monoclinic Al6P2As3Sb (Cm, monoclinic), uniaxial [001] strain of +1.6%, laterally clamped by GFN1-xTB (tight binding) (remark: without LO-TO splitting) => highest zone-center phonon frequency 394 cm⁻¹
rhombohedral ordered Na0.5Li0.5BiO3 (R3, rhombohedral) by SevenNet-l3i5 (machine-learned potential) (remark: without LO-TO splitting) => highest zone-center phonon frequency 592 cm⁻¹
SnSi5C6 (P3m1) by SevenNet-0 (machine-learned potential) (remark: without LO-TO splitting) => highest zone-center phonon frequency 849 cm⁻¹
TeSe5 (P1) by DFT (PBEsol) (remark: without LO-TO splitting) => highest zone-center phonon frequency 205 cm⁻¹
rhombohedral WCoAl10 (R-3, rhombohedral) by PET-OMat-S (machine-learned potential) (remark: without LO-TO splitting) => highest zone-center phonon frequency 406 cm⁻¹
cubic RhAl2 (Fm-3m, cubic), using the PtAl2 cell parameters by r2SCAN meta-GGA (remark: without LO-TO splitting) => highest zone-center phonon frequency 291 cm⁻¹
trigonal BeZnSeTe (P3m1, trigonal) by WC (remark: doubtful; without LO-TO splitting) => highest zone-center phonon frequency 502 cm⁻¹
rhombohedral InCu2BiSb2 (R3m, rhombohedral) by PET-OMat-S (machine-learned potential) (remark: without LO-TO splitting) => highest zone-center phonon frequency 154 cm⁻¹
trigonal CaZnSeTe (P3m1, trigonal) by MACE-MPA-0 (machine-learned potential) (remark: without LO-TO splitting) => highest zone-center phonon frequency 218 cm⁻¹
hcp Rh (P63/mmc) by BLYP (remark: without LO-TO splitting) => highest zone-center phonon frequency 210 cm⁻¹
zinc blende AlP by PET-MAD-S 1.6+D3(BJ) (machine-learned potential) (remark: without LO-TO splitting) => highest zone-center phonon frequency 441 cm⁻¹ [experiment: zone-centre TO phonon = 54.5 meV (zincblende)]
tetragonal CsAgF2 (P4/mmm, tetragonal) by DFT (PBEsol) (remark: without LO-TO splitting) => highest zone-center phonon frequency 289 cm⁻¹
monoclinic TaVS5 (C2/m, monoclinic) by PET-MAD-S 1.6 (machine-learned potential) (remark: without LO-TO splitting) => highest zone-center phonon frequency 514 cm⁻¹
NbP (I41md), at 5 GPa by optB88-vdW (remark: without LO-TO splitting) => highest zone-center phonon frequency 395 cm⁻¹ [experiment: NbP (I41md) at ambient pressure: highest zone-centre phonon = 391 cm⁻¹ (single crystal, Raman at room temperature)]
tetragonal Pb2ZrSnO6 (P4/mmm, tetragonal) by SevenNet-0 (machine-learned potential) (remark: without LO-TO splitting) => highest zone-center phonon frequency 717 cm⁻¹
trigonal ordered In0.5Ga0.5S0.25Se0.75 (P3m1, trigonal) by PBE+D3(BJ) (remark: without LO-TO splitting) => highest zone-center phonon frequency 287 cm⁻¹
BN (P-6m2), +1% uniaxial strain along [11-20] by rev-vdW-DF2 (remark: without LO-TO splitting) => highest zone-center phonon frequency 1332 cm⁻¹ [experiment: unstrained BN (hexagonal layered (h-BN), P63/mmc): highest zone-centre phonon = 1365 cm⁻¹ (powder, Raman spectroscopy)]
B3 BeTe by PET-MAD-S 1.6 (machine-learned potential) (remark: without LO-TO splitting) => highest zone-center phonon frequency 438 cm⁻¹ [experiment: BeTe (F-43m): highest zone-centre phonon = 461 cm⁻¹ (film, Raman scattering)]
LiBiSCl2 (Cmcm) by SevenNet-l3i5+D3(BJ) (machine-learned potential) (remark: without LO-TO splitting) => highest zone-center phonon frequency 442 cm⁻¹
trigonal In2Ga3AlP6 (P3m1, trigonal) by PET-MAD-S 1.6 (machine-learned potential) (remark: without LO-TO splitting) => highest zone-center phonon frequency 452 cm⁻¹
rhombohedral AgBiSe2, uniaxial strain ∥ [11-20]: +1.2% by DFT (PBEsol) (remark: without LO-TO splitting) => highest zone-center phonon frequency 155 cm⁻¹
WZ GaAs by SevenNet-l3i5 (machine-learned potential) (remark: without LO-TO splitting) => highest zone-center phonon frequency 218 cm⁻¹ [experiment: GaAs (P63mc): highest zone-centre phonon = 267 cm⁻¹ (nanostructure, Raman scattering at room temperature)]
tetragonal ZrO2 (I4_1/amd, tetragonal), using the TiO2 cell parameters by DFT (PBE) (remark: without LO-TO splitting) => highest zone-center phonon frequency 852 cm⁻¹ [experiment: unstrained ZrO2 (monoclinic, P21/c): highest zone-centre phonon = 757 cm⁻¹ (highest Raman-active mode, Raman spectroscopy)]
Ag4Br3Cl (Pm-3m) by PET-MAD-S 1.6 (machine-learned potential) (remark: without LO-TO splitting) => highest zone-center phonon frequency 134 cm⁻¹